Computed values

With BEEF-vdW, we obtain for nitrogen substituting for oxygen (N(O)) (3-fold site) in rhombohedral MgSrS2O8 in R-3, rhombohedral (1-in-24 replacement) a theoretical widest band gap in the vicinity of the Fermi level of 4.378 eV and a theoretical ε(lowest unoccupied) − ε(highest occupied) of 1.212 eV.
Calculations on nitrogen substituting for sulfur (N(S)) (next to 3 Hf) in trigonal Sn2HfS2Se4 in P3m1, trigonal (1-in-8 replacement) with HSE06+D3(BJ) (remark: doubtful: a missing or small moment may come from starting with too little spin, or none) yield a theoretical widest band gap in the vicinity of the Fermi level of 1.174 eV, a net magnetic moment of the simulation cell (spin only) of 0.000 Bohr magnetons and a maximum site-projected spin moment of 0.000 Bohr magnetons.
Calculations on mercury substituting for indium (Hg(In)) in rhombohedral Sc2InGaN4 (scandium indium gallium nitride) in R3m, rhombohedral (1-in-4 replacement) with B3PW91 yield a theoretical widest band gap in the vicinity of the Fermi level of 1.275 eV, a theoretical ε(lowest unoccupied) − ε(highest occupied) of 0.000 eV, a net magnetic moment of the simulation cell (spin only) of 1 Bohr magnetons and a maximum site-projected spin moment of 0.153 Bohr magnetons.
With HLE17, we obtain for orthorhombic barium metaniobate in Pbam, orthorhombic a theoretical widest band gap in the vicinity of the Fermi level of 2.743 eV and a theoretical ε(lowest unoccupied) − ε(highest occupied) of 2.743 eV. Measurements on BaNb2O6 (C2221) find a band gap of 3.77 eV (powder, diffuse reflectance).
With DD-r2SCANH, we obtain for cadmium substituting for lithium (Cd(Li)) in trigonal lithium potassium sulfate (1-in-6 replacement) (remark: doubtful) a theoretical widest band gap in the vicinity of the Fermi level of 4.279 eV.
Calculations on bismuth substituting for cadmium (Bi(Cd)) (site 3 of 4) in triclinic Zn2Cd4S3Te3 in P1, triclinic (1-in-8 replacement) with hybrid DFT (HSE06) yield a theoretical widest band gap in the vicinity of the Fermi level of 0.923 eV and a theoretical ε(lowest unoccupied) − ε(highest occupied) of 0.000 eV.
With DD-PBE0, we obtain for selenium substituting for sulfur (Se(S)) (site 2 of 6) in trigonal MgCd5S6 (magnesium cadmium sulfide) in P3m1, trigonal (1-in-18 replacement) a theoretical widest band gap in the vicinity of the Fermi level of 2.621 eV and a theoretical ε(lowest unoccupied) − ε(highest occupied) of 2.621 eV.
Calculations on iron substituting for copper (Fe(Cu)) in orthorhombic HgCu2SiS4 in Pmn21, orthorhombic (1-in-8 replacement) with r2SCANh yield a theoretical widest band gap in the vicinity of the Fermi level of 0.583 eV, a theoretical ε(lowest unoccupied) − ε(highest occupied) of 0.407 eV, a net magnetic moment of the simulation cell (spin only) of 3 Bohr magnetons and a maximum site-projected spin moment of 2.776 Bohr magnetons.
With hybrid DFT (HSE06), we obtain for a neutral lithium antisite on the niobium site (Li(Nb)) in monoclinic Li5NbO5 (lithium niobium oxide) in C2/c, monoclinic (supercell of 44 atoms) a theoretical widest band gap in the vicinity of the Fermi level of 2.514 eV, a theoretical ε(lowest unoccupied) − ε(highest occupied) of 1.926 eV, a net magnetic moment of the simulation cell (spin only) of 4 Bohr magnetons and a maximum site-projected spin moment of 0.738 Bohr magnetons.
Calculations on silver substituting for copper (Ag(Cu)) in stannite-type CdCu2GeTe4 (1-in-8 replacement) with MN12-SX yield a theoretical widest band gap in the vicinity of the Fermi level of 0.698 eV and a theoretical ε(lowest unoccupied) − ε(highest occupied) of 0.480 eV.
With DD-RSH-CAM, we obtain for monoclinic In2Ag2S3Se in C2, monoclinic a theoretical widest band gap in the vicinity of the Fermi level of 1.746 eV and a theoretical ε(lowest unoccupied) − ε(highest occupied) of 1.746 eV.
Calculations on rhenium substituting for copper (Re(Cu)) in chalcopyrite CuBS2 (1-in-8 replacement) with DD-r2SCANH (remark: doubtful: a missing or small moment may come from starting with too little spin, or none) yield a theoretical widest band gap in the vicinity of the Fermi level of 0.772 eV, a theoretical ε(lowest unoccupied) − ε(highest occupied) of 0.000 eV, a net magnetic moment of the simulation cell (spin only) of 0.000 Bohr magnetons and a maximum site-projected spin moment of 0.000 Bohr magnetons. In experiments on undoped CuBS2 (I-42d), the band gap is 3.61 eV (powder, UV-Vis diffuse reflectance).
With hybrid DFT (HSE06), we obtain for bismuth substituting for tellurium (Bi(Te)) (next to 3 Sc) in trigonal Sc2GeSb2Te7 in P-3m1, trigonal (1-in-21 replacement) (remark: doubtful) a theoretical widest band gap in the vicinity of the Fermi level of 0.464 eV, a net magnetic moment of the simulation cell (spin only) of 0.021 Bohr magnetons and a maximum site-projected spin moment of 0.004 Bohr magnetons.
Calculations on Mn substituting for Cd in stannite Cu2CdGeSe4 in I-42m (1 in 4) with hybrid DFT (HSE06) yield a theoretical widest band gap in the vicinity of the Fermi level of 0.867 eV, a theoretical ε(lowest unoccupied) − ε(highest occupied) of 0.867 eV, a net magnetic moment of the simulation cell (spin only) of 5 Bohr magnetons and a maximum site-projected spin moment of 4.538 Bohr magnetons. Experimentally, Cu2CdGeSe4 (I-42m) has an optical gap of 1.2 eV (taken as a direct gap, at 300 K, from a Tauc plot of absorption, on a single crystal).
Calculations on HP2-SiS2 in P21/c with HISS yield a theoretical widest band gap in the vicinity of the Fermi level of 4.339 eV and a theoretical ε(lowest unoccupied) − ε(highest occupied) of 4.339 eV.
With HSE06+D3(BJ), we obtain for 2H-tungsten diselenide a theoretical widest band gap in the vicinity of the Fermi level of 1.216 eV and a theoretical ε(lowest unoccupied) − ε(highest occupied) of 1.216 eV. Measurements on it find a band gap of 1.2 eV (layer-type).
With DFT (PBEsol), we obtain for a neutral fluorine vacancy defect (Vac(F)) (next to 2 Ni) in a sheet of NiBi2F8 (nickel bismuth fluoride) (supercell of 33 atoms) a theoretical widest band gap in the vicinity of the Fermi level of 0.475 eV and a theoretical ε(lowest unoccupied) − ε(highest occupied) of 0.081 eV.
Calculations on titanium substituting for tin (Ti(Sn)) in stannite SnHgCu2S4 (1-in-4 replacement) with HISS yield a theoretical widest band gap in the vicinity of the Fermi level of 1.744 eV and a theoretical ε(lowest unoccupied) − ε(highest occupied) of 1.744 eV. In experiments on undoped SnHgCu2S4 (I-42m), the band gap is 0.83 eV (powder, UV/Vis/NIR diffuse reflectance).
With DFT (r2SCAN), we obtain for phosphorus substituting for arsenic (P(As)) in triclinic Co2CuAs2O8 in P-1, triclinic (1-in-8 replacement) a theoretical widest band gap in the vicinity of the Fermi level of 0.993 eV and a theoretical ε(lowest unoccupied) − ε(highest occupied) of 0.395 eV.
With hybrid DFT (HSE06), we obtain for Y substituting for Hf (site 1 of 2) in BaSr2Hf3O9 in P4/mmm (1 in 6) a theoretical widest band gap in the vicinity of the Fermi level of 4.709 eV and a theoretical ε(lowest unoccupied) − ε(highest occupied) of 0.000 eV.
With DFT (r2SCAN), we obtain for zirconium substituting for copper (Zr(Cu)) in stannite ZnCu2SiTe4 (1-in-10 replacement) a theoretical widest band gap in the vicinity of the Fermi level of 0.399 eV and a theoretical ε(lowest unoccupied) − ε(highest occupied) of 0.000 eV. Measurements on undoped ZnCu2SiTe4 (stannite, I-42m) find a band gap of 1.47 eV (300 K, direct).
With DFT (LDA), we obtain for a neutral fluorine interstitial (F(i)) in trigonal MgHgZnSe3 (magnesium mercury zinc selenide) in P3m1, trigonal (supercell of 24 atoms) a theoretical widest band gap in the vicinity of the Fermi level of 0.446 eV and a theoretical ε(lowest unoccupied) − ε(highest occupied) of 0.000 eV.
With RS-DDH, we obtain for mercury substituting for zinc (Hg(Zn)) (site 3 of 3) in trigonal Zn3Cd3S4Te2 in P3m1, trigonal (1-in-12 replacement) a theoretical widest band gap in the vicinity of the Fermi level of 1.165 eV and a theoretical ε(lowest unoccupied) − ε(highest occupied) of 1.165 eV.
With DFT (LDA), we obtain for a neutral Cu interstitial in TiV2MoO10 in P4 (28-atom cell) a theoretical widest band gap in the vicinity of the Fermi level of 0.429 eV and a theoretical ε(lowest unoccupied) − ε(highest occupied) of 0.000 eV.
With hybrid DFT (HSE06), we obtain for lead substituting for indium (Pb(In)) (site 5 of 6) in monoclinic In8P5As3 in Cm, monoclinic (1-in-16 replacement) a theoretical widest band gap in the vicinity of the Fermi level of 0.479 eV and a theoretical ε(lowest unoccupied) − ε(highest occupied) of 0.000 eV.
Calculations on iodine substituting for tellurium (I(Te)) in monoclinic SbGaS2Te in Cc, monoclinic (1-in-6 replacement) with hybrid DFT (HSE06) (remark: doubtful) yield a theoretical widest band gap in the vicinity of the Fermi level of 0.953 eV.
With r2SCAN+D3(BJ)-ATM, we obtain for a neutral S vacancy (site 5 of 8) in MgCd4Zn3S8 in Cm (32-atom cell) a theoretical widest band gap in the vicinity of the Fermi level of 2.198 eV and a theoretical ε(lowest unoccupied) − ε(highest occupied) of 2.198 eV.
With hybrid DFT (HSE06), we obtain for Cl substituting for O in ZnAlNO in Pmc21 (1 in 8) a theoretical widest band gap in the vicinity of the Fermi level of 3.057 eV and a theoretical ε(lowest unoccupied) − ε(highest occupied) of 0.000 eV.
Calculations on a neutral Na vacancy in Na2TiF6 in P-31m (27-atom cell) with hybrid DFT (HSE06) yield a theoretical widest band gap in the vicinity of the Fermi level of 6.051 eV, a theoretical ε(lowest unoccupied) − ε(highest occupied) of 0.000 eV, a net magnetic moment of the simulation cell (spin only) of 1 Bohr magnetons and a maximum site-projected spin moment of 0.169 Bohr magnetons.
With hybrid DFT (HSE06), we obtain for a neutral As-on-Te antisite (site 2 of 2) in TlAsTe2 in R3m (28-atom cell) a theoretical widest band gap in the vicinity of the Fermi level of 0.633 eV and a theoretical ε(lowest unoccupied) − ε(highest occupied) of 0.000 eV. As measured, undoped TlAsTe2 (amorphous) has an optical gap of 0.62 eV (300 K).
Calculations on a neutral sodium antisite on the beryllium site (Na(Be)) in hexagonal NaBeP (sodium beryllium phosphide) in P63/mmc, hexagonal (supercell of 54 atoms) with hybrid DFT (HSE06) yield a theoretical widest band gap in the vicinity of the Fermi level of 1.181 eV, a theoretical ε(lowest unoccupied) − ε(highest occupied) of 0.000 eV, a net magnetic moment of the simulation cell (spin only) of 1 Bohr magnetons and a maximum site-projected spin moment of 0.118 Bohr magnetons.
With RS-DDH, we obtain for a neutral aluminum antisite on the gallium site (Al(Ga)) (site 4 of 5) in monoclinic Ga5AlSb6 (gallium aluminum antimonide) in Pm, monoclinic (supercell of 24 atoms) a theoretical widest band gap in the vicinity of the Fermi level of 0.723 eV and a theoretical ε(lowest unoccupied) − ε(highest occupied) of 0.723 eV.